Simulation summary

crystal, space group, case, experiment, theory, remark, result
Pb3SeTe2, I4/mmm, -, -, HSEsol, -, onset of strong absorption (10 per μm) 1.552 eV; reflectance at 589 nm 60.18 %; refractive index at 589 nm 6.556; extinction coefficient at 589 nm 2.960; refractive index at 193 nm 1.254; extinction coefficient at 193 nm 1.187
Fr5BrClI3, "P1, triclinic", ordered Cm structure with 42% unlike-atom pairs, -, HSE, doubtful: it includes the strain energy of another functional's geometry, energy relative to the Cm order with 37% unlike pairs -0.467 meV/atom
Zr3S5Se, "R3, rhombohedral", -, -, sX-LDA, -, calculated band gap 1.2 eV
cubic perovskite rubidium nickel fluoride, -, -, -, r²SCAN, -, formation energy -2.6 eV/atom
V7Rh, "I4/mmm, tetragonal", (001) plane strained biaxially by -3%, -, r²SCAN, "doubtful: the average over energy may be far from the value at the Fermi level itself, and can even change the other way", density of states within about 0.2 eV of the Fermi level 0.813 states/eV per atom
CrCo2Ge, "P4/mmm, tetragonal", pressurized to 6 GPa, -, r²SCAN, -, calculated band gap 0.0 eV
Mn3Co2PtNi2, "Fmm2, orthorhombic", -, -, SevenNet-l3i5 (machine-learned potential), doubtful: it relaxed to a cell whose proportions differ from the given one's by over 8%, volume 12 Å³/atom
RuRhNiAg, "Cmm2, orthorhombic", constrained to the RuRhNiCu lattice, -, HSE, -, density of states within about 0.2 eV of the Fermi level 0.654 states/eV per atom; mean Fermi velocity 5.397 10⁵ m/s
zinc aluminate spinel, -, "+3% shear, axes [001] and [110]", -, HSE, -, calculated band gap 5.8 eV
PbFe4As10O22, "P-1, triclinic", "(001) in-plane biaxial strain of +1%, no out-of-plane cell relaxation", -, rVV10, not the ground state, "largest spin moment on one atom 3.924 μB; energy relative to the unstrained cell 0.712 meV/atom; mean in-plane stress, positive in tension 0.737 GPa"
Sc2FeAlC, "P4/mmm, tetragonal", pressurized to 9 GPa, -, r²SCAN+rVV10, -, density of states within about 0.2 eV of the Fermi level 0.453 states/eV per atom
MgSn2PbTe4, "P2/m, monoclinic", -, -, BEEF-vdW, -, bulk modulus 38 GPa
NaTlAu2I4, "I222, orthorhombic", -, -, GGA-PBEsol, -, volume 35 Å³/atom
TiCo6Al6, "Immm, orthorhombic", -, -, BEEF-vdW, -, density of states within about 0.4 eV of the Fermi level 1.055 states/eV per atom; spin polarisation near the Fermi level -34.58 %; largest spin moment on one atom 0.619 μB
CuSe2F, C2221, -, -, WC, doubtful: it includes the strain energy of another functional's geometry, formation energy -0.6 eV/atom
TaTiNbMo3, "P2_1/m, monoclinic", -, -, GGA-PBEsol, -, volume 16 Å³/atom
C3Si, "Imm2, orthorhombic", -, -, HSE, -, calculated band gap 0.0 eV
BeMg3S4, "I-42m, tetragonal", -, -, HSE03, -, calculated band gap 4.3 eV
FeB-type manganese monoboride, "Pnma, orthorhombic", "(010) in-plane biaxial strain of +1.5%, no out-of-plane cell relaxation", -, r²SCAN-L, -, density of states within about 0.2 eV of the Fermi level 0.328 states/eV per atom; spin polarisation near the Fermi level 13.70 %; largest spin moment on one atom 2.189 μB
SrPd2O6, P-31m, -, -, GGA-PBEsol, -, density of states within about 0.2 eV of the Fermi level 1.107 states/eV per atom; shear modulus (Hill average) 33.44 GPa; Young's modulus (Hill average) 89.93 GPa; elastic constant C11 179.2 GPa; elastic constant C12 106.2 GPa; elastic constant C13 67.44 GPa
HfPdPb, "F-43m, cubic", -, -, DFT-LDA, -, calculated band gap 0.3 eV
Hf2Nb3AlN6, "Amm2, orthorhombic", -, -, HSE, -, formation energy -1.2 eV/atom
Hf3Ti3CoSeS, "P-6, hexagonal", (0001) plane strained biaxially by -0.8%, -, r²SCAN, -, volume 16 Å³/atom
TiMoTaC3, "P3m1, trigonal", -, -, MS2, -, density of states within about 0.2 eV of the Fermi level 0.398 states/eV per atom
chlorine, "P2_1/c, monoclinic", -, "Cl (Cmce): volume = 29.12 Å³/atom (160 K, diffraction)", rev-vdW-DF2, -, volume 27 Å³/atom
Mn2CoPd9, P4/mmm, -, -, GGA-PBEsol, -, volume 14 Å³/atom
polar orthorhombic zirconia, -, "+4.5% shear, axes [010] and [100]", "unstrained ZrO2 (monoclinic, P21/c): smallest direct gap = 5.3 eV (electron energy loss spectroscopy)", HSE, -, calculated smallest direct gap 5.694 eV; energy relative to the unstrained cell 8.825 meV/atom; shear stress 5.474 GPa
Co2Ni2GeSi, P4mm, -, -, HISS, -, magnetic moment 0.6 μB/atom
TaCd12, Im-3, -, -, MACE-MPA-0 (machine-learned potential), -, bulk modulus 52 GPa
3R-NbS2, R3m, -, -, rVV10, -, density of states within about 0.2 eV of the Fermi level 0.995 states/eV per atom; mean Fermi velocity 2.064 10⁵ m/s; shear modulus (Hill average) 24.88 GPa; Young's modulus (Hill average) 64.28 GPa; elastic constant C11 166.0 GPa; elastic constant C12 62.63 GPa
SnS, P63mc, -, -, GGA-PBEsol, -, energy relative to the Imm2 structure 133.1 meV/atom
Sc4IrCu2Zn, "R-3m, rhombohedral", -, -, PET-OMAD-S (machine-learned potential), -, volume 17 Å³/atom